Calculated properties

| compound | space group | experiment | method | remark | net moment [μB per atom] |
|---|---|---|---|---|---|
| ZrCdF6 | Fm-3m | - | DFT-r2SCAN | - | 0.00 |
| ScNaS2 | R-3m | - | DFT-r2SCAN | - | 0.00 |
| La3YO6 | Ia-3 | - | DFT-r2SCAN | - | 0.00 |
| TeSe3O9 | Cc | - | DFT-r2SCAN | - | 0.00 |
| CuCr2O4 | I41/amd | net moment = 0.104 μB/atom (at 2 K, by SQUID magnetometry, on a powder) | r2SCAN+U+rVV10 | the magnetic order is undecided | 0.71 |
| Pr2C2Te | C2/c | - | DFT-r2SCAN | 4f moments left out | 0.00 |
| scheelite-type RuKO4 | - | - | DFT-HSE06 | - | 0.00 |
| ZrLi2N2 | P-3m1 | - | DFT-r2SCAN | - | 0.00 |